Calculated properties

With GGA-PBEsol, we obtain for Zr2TiC (P6_3/mmc) ((0001) biaxial strain, ε = -0.8%) a unit cell dimension a of 3.193 angstrom, a c-axis lattice parameter of 15.14 angstrom, a ρ_calc of 6.019 g/cc, a nearest-neighbor distance averaged over all atoms of 2.471 angstrom, a shortest Zr–neighbor distance in the first coordination shell of 2.269 angstrom and a longest center-to-vertex distance in the Zr coordination polyhedron of 2.269 angstrom.
With r²SCAN, we obtain for BaAlBO3F2 (P-62c) (-1.5% uniaxial strain along [0001]) a unit cell dimension a of 4.901 angstrom, a c-axis lattice parameter of 9.206 angstrom, a ρ_calc of 4.529 g/cc, a nearest-neighbor distance averaged over all atoms of 1.728 angstrom, a shortest O–neighbor distance in the first coordination shell of 1.375 angstrom and a longest center-to-vertex distance in the O coordination polyhedron of 1.375 angstrom. When unstrained BaAlBO3F2 (P-62c) is measured, a = 4.888, c = 9.403 Å (single crystal, 296 K, single-crystal X-ray diffraction).
Calculations on ordered Sn0.5Ge0.5 (R3m) ((0001) biaxial strain, ε = +1.6%) with GGA-PBEsol yield a unit cell dimension a of 4.386 angstrom, a c-axis lattice parameter of 52.85 angstrom, a ρ_calc of 5.412 g/cc, a nearest-neighbor distance averaged over all atoms of 2.612 angstrom, a shortest Ge–neighbor distance in the first coordination shell of 2.468 angstrom and a longest center-to-vertex distance in the Ge coordination polyhedron of 2.675 angstrom.
With GGA-PBE, we obtain for In4Ga3As7 (R3m) a unit cell dimension a of 4.245 angstrom, a c-axis lattice parameter of 73.00 angstrom, a ρ_calc of 5.217 g/cc and a nearest-neighbor distance averaged over all atoms of 2.570 angstrom.
With GGA-PBEsol, we obtain for ordered Ni3Ga0.5Al0.5 (P4/mmm) (at 1.5 GPa) a unit cell dimension a of 3.515 angstrom, a c-axis lattice parameter of 7.034 angstrom, a ρ_calc of 8.577 g/cc, a nearest-neighbor distance averaged over all atoms of 2.484 angstrom, a shortest Ni–neighbor distance in the first coordination shell of 2.484 angstrom and a longest center-to-vertex distance in the Ni coordination polyhedron of 2.489 angstrom.
With r²SCAN, we obtain for La3Ti2AlO9 (P4/mmm) a unit cell dimension a of 3.888 angstrom, a c-axis lattice parameter of 11.67 angstrom, a ρ_calc of 6.434 g/cc, a nearest-neighbor distance averaged over all atoms of 2.080 angstrom, a shortest O–neighbor distance in the first coordination shell of 1.845 angstrom and a longest center-to-vertex distance in the O coordination polyhedron of 2.027 angstrom.
With GGA-PBEsol, we obtain for LiMg2Mn3O8 (R3m) a unit cell dimension a of 5.728 angstrom, a c-axis lattice parameter of 14.51 angstrom, a ρ_calc of 4.210 g/cc, a nearest-neighbor distance averaged over all atoms of 1.920 angstrom, a shortest Mn–neighbor distance in the first coordination shell of 1.890 angstrom and a longest center-to-vertex distance in the Mn coordination polyhedron of 1.966 angstrom.
With GGA-PBE, we obtain for vysotskite (PdS) (P42/m) a unit cell dimension a of 6.517 angstrom, a c-axis lattice parameter of 6.676 angstrom, a ρ_calc of 6.488 g/cc and a nearest-neighbor distance averaged over all atoms of 2.350 angstrom. Experiment gives it a = 6.429, c = 6.611 Å (tetragonal, single crystal, X-ray diffraction) and a density of 6.6 g/cm³ (B34).
With PBE+D3(BJ), we obtain for ScSbSe2Te (R3m) a unit cell dimension a of 3.978 angstrom, a c-axis lattice parameter of 57.67 angstrom, a ρ_calc of 5.701 g/cc, a nearest-neighbor distance averaged over all atoms of 2.817 angstrom, a shortest Se–neighbor distance in the first coordination shell of 2.641 angstrom and a longest center-to-vertex distance in the Se coordination polyhedron of 2.972 angstrom.
With GGA-PBE, we obtain for In3GaN4 (Pm) (+1.5% biaxial strain in the (001) plane) a unit cell dimension a of 5.743 angstrom, a b lattice parameter of 3.536 angstrom, a c-axis lattice parameter of 5.994 angstrom, a ρ_calc of 6.415 g/cc, a nearest-neighbor distance averaged over all atoms of 2.087 angstrom and a shortest N–neighbor distance in the first coordination shell of 1.987 angstrom.
With GGA-PBEsol, we obtain for LiHfZr2 (Pmm2) (+1.5% uniaxial deformation along [001]) a unit cell dimension a of 2.993 angstrom, a b lattice parameter of 5.039 angstrom, a c-axis lattice parameter of 5.582 angstrom, a ρ_calc of 7.257 g/cc, a nearest-neighbor distance averaged over all atoms of 2.993 angstrom and a shortest Li–neighbor distance in the first coordination shell of 2.993 angstrom.
Calculations on CdFeO2 (P4/mmm) with GGA-PBEsol yield a unit cell dimension a of 3.845 angstrom, a ρ_calc of 7.264 g/cc, a nearest-neighbor distance averaged over all atoms of 2.059 angstrom, a shortest Fe–neighbor distance in the first coordination shell of 1.923 angstrom and a longest center-to-vertex distance in the Fe coordination polyhedron of 1.923 angstrom.